Formula, Space group, Case, Functional, Remark, Result, measured
Lu2NO, "R-3m, No. 166", on the lattice of Sc2NO, BEEF-vdW, -, density of states within about 0.2 eV of the Fermi level 0.192 states/eV per atom; mean Fermi velocity 9.616 10⁵ m/s, -
Zr2NiPt, "Pmc21, No. 26", -, optB88-vdW, -, density of states within about 0.2 eV of the Fermi level 0.809 states/eV per atom, -
CaIrAl4Si2, "P4/mmm, No. 123", +1.2% shear strain between [100] and [001], r²SCAN, -, density of states within about 0.2 eV of the Fermi level 0.184 states/eV per atom; energy relative to the unstrained cell 0.516 meV/atom; shear stress 0.756 GPa, -
Al6In2N, Fm-3m, -, HSE06, doubtful, density of states within about 0.2 eV of the Fermi level 0.236 states/eV per atom, -
TaZnIn2, "P4/mmm, No. 123", -, BEEF-vdW, -, density of states within about 0.2 eV of the Fermi level 0.679 states/eV per atom; mean Fermi velocity 4.821 10⁵ m/s, -
Sc4Ru, "R-3m, No. 166", -, PBEsol, -, density of states within about 0.2 eV of the Fermi level 1.148 states/eV per atom, -
PuGa, "R-3m, No. 166", -, WC, not the ground state, density of states within about 0.2 eV of the Fermi level 2.305 states/eV per atom; mean Fermi velocity 2.081 10⁵ m/s; spin polarisation near the Fermi level 63.37 %; largest spin moment on one atom 3.942 μB, -
MgMnRu4Ga2, "P4/mmm, No. 123", -, GAM, doubtful, density of states within about 0.2 eV of the Fermi level 0.810 states/eV per atom; spin polarisation near the Fermi level 42.01 %; largest spin moment on one atom 3.383 μB, -
Ta2CuCS2, "P3m1, No. 156", -, r²SCAN, -, density of states within about 0.2 eV of the Fermi level 0.220 states/eV per atom; shear modulus (Hill average) 80.08 GPa; Young's modulus (Hill average) 207.6 GPa; elastic constant C11 280.1 GPa; elastic constant C12 98.06 GPa; elastic constant C13 116.6 GPa, -
cubic Heusler Ni2MnGa, -, -, TPSS, -, density of states within about 0.2 eV of the Fermi level 0.676 states/eV per atom; mean Fermi velocity 4.246 10⁵ m/s; spin polarisation near the Fermi level -34.63 %; largest spin moment on one atom 3.404 μB, "ordered moment 3.84 μB (L2_1 austenite, for Mn, neutron diffraction)"
AgSnGe2Te4, "P2/m, No. 10", -, WC, -, density of states within about 0.2 eV of the Fermi level 0.451 states/eV per atom, -
FeIr3Ga2, "P4/mmm, No. 123", -, WC, -, density of states within about 0.2 eV of the Fermi level 0.488 states/eV per atom; spin polarisation near the Fermi level -49.18 %; largest spin moment on one atom 3.043 μB, -
Hg4ZnTe5, "R-3m, No. 166", -, vdW-DF-C09, -, density of states within about 0.2 eV of the Fermi level 0.489 states/eV per atom, -
V5Al2C3, "R-3m, No. 166", +3% shear strain between [1-100] and [11-20], r²SCAN+D3(BJ)-ATM, -, density of states within about 0.2 eV of the Fermi level 0.500 states/eV per atom, -
BaSrCo2O6, "P4/mmm, No. 123", started as P4/mmm, revTPSS, -, density of states within about 0.2 eV of the Fermi level 0.716 states/eV per atom; spin polarisation near the Fermi level -74.35 %; largest spin moment on one atom 1.997 μB, -
Sc2TaCo, Imm2, +1% biaxial strain in the (010) plane, AM05, -, density of states within about 0.2 eV of the Fermi level 0.932 states/eV per atom; mean Fermi velocity 2.523 10⁵ m/s, -
VTi2S2Se4, "P3m1, No. 156", on the lattice of TaTi2S2Se4, LDA, -, density of states within about 0.2 eV of the Fermi level 0.474 states/eV per atom; spin polarisation near the Fermi level -33.67 %; largest spin moment on one atom 0.710 μB, -
CoPt, P4/mmm, on the lattice of RuPt, PBEsol, -, density of states within about 0.2 eV of the Fermi level 1.192 states/eV per atom; mean Fermi velocity 3.640 10⁵ m/s; spin polarisation near the Fermi level -66.45 %; largest spin moment on one atom 1.962 μB, "CoPt (P4/mmm): ordered moment 1.7 μB (for Co, on a powder)"
Al5As2Sb3, "R-3m, No. 166", +2% uniaxial strain along [0001], TM, -, density of states within about 0.2 eV of the Fermi level 0.385 states/eV per atom, -
VCu3, "Pm-3m, No. 221", -, PBEsol, -, density of states within about 0.2 eV of the Fermi level 0.664 states/eV per atom; mean Fermi velocity 3.552 10⁵ m/s; spin polarisation near the Fermi level -12.71 %; largest spin moment on one atom 1.999 μB; shear modulus (Hill average) 51.10 GPa; Young's modulus (Hill average) 138.1 GPa, -
CoGa2S4, "P-3m1, No. 164", -, r²SCAN+rVV10, -, density of states within about 0.2 eV of the Fermi level 0.243 states/eV per atom; spin polarisation near the Fermi level 99.99 %; shear modulus (Hill average) 18.73 GPa; Young's modulus (Hill average) 49.55 GPa; elastic constant C11 120.7 GPa; elastic constant C12 55.59 GPa, -
SrAuIn3, "I4mm, No. 107", -, TM, -, density of states within about 0.2 eV of the Fermi level 0.392 states/eV per atom, -
CrIr2Ge, "Fm-3m, No. 225", -, PBEsol, -, density of states within about 0.2 eV of the Fermi level 0.736 states/eV per atom; mean Fermi velocity 2.320 10⁵ m/s; spin polarisation near the Fermi level 75.72 %; largest spin moment on one atom 2.832 μB, -
VRh, "Cmmm, No. 65", -0.75% uniaxial strain along [010], LDA, -, density of states within about 0.2 eV of the Fermi level 0.824 states/eV per atom; mean Fermi velocity 2.643 10⁵ m/s, -
Au5Cu, "P-62m, No. 189", -, LDA, -, density of states within about 0.2 eV of the Fermi level 0.294 states/eV per atom, -
tetragonal Cr2B, -, -1% uniaxial strain along [001], HSE06, -, "density of states within about 0.2 eV of the Fermi level 0.371 states/eV per atom; energy relative to the unstrained cell 1.196 meV/atom; uniaxial stress, positive in tension -4.610 GPa", -
Au4Ni, "I4/mmm, No. 139", on the lattice of Pd4Ni, LDA, -, density of states within about 0.2 eV of the Fermi level 0.423 states/eV per atom, -
Zr4RuAlC2, "P-6m2, No. 187", at 4 GPa, PBEsol, -, density of states within about 0.2 eV of the Fermi level 0.588 states/eV per atom, -
AgTi4, R-3m, -, PBEsol, -, density of states within about 0.2 eV of the Fermi level 1.333 states/eV per atom; shear modulus (Hill average) 30.02 GPa; Young's modulus (Hill average) 82.86 GPa; elastic constant C11 175.4 GPa; elastic constant C12 95.51 GPa; elastic constant C13 69.98 GPa, -
Rb4KNaAs2, "P-6m2, No. 187", on the lattice of Rb4KNaSb2, LDA, -, density of states within about 0.2 eV of the Fermi level 0.693 states/eV per atom, -
CrCoGe, "P-62m, No. 189", -, PBEsol, -, density of states within about 0.2 eV of the Fermi level 0.977 states/eV per atom; shear modulus (Hill average) 84.80 GPa; Young's modulus (Hill average) 221.4 GPa; elastic constant C11 294.6 GPa; elastic constant C12 132.1 GPa; elastic constant C13 136.8 GPa, -
Ti2S, "P63/mmc, No. 194", on the lattice of Ti2Se, PBEsol, -, density of states within about 0.2 eV of the Fermi level 0.821 states/eV per atom; shear modulus (Hill average) 65.76 GPa; Young's modulus (Hill average) 159.5 GPa; elastic constant C11 159.2 GPa; elastic constant C12 45.97 GPa; elastic constant C13 53.56 GPa, -